Simulation summary

Calculations on RbNaZn$_2$Sb$_2$ in P$\bar{3}$m1 with hybrid DFT (HSE06) yield a theoretical E$_{gap}$ of 1.34 eV.

With HSE06 with spin-orbit coupling, we obtain for TlHgCl$_3$ in Pnma a theoretical E$_{gap}$ of 3.72 eV. In the lab, it shows a band gap of 2.74 eV (single crystal, 292 K, optical absorption edge).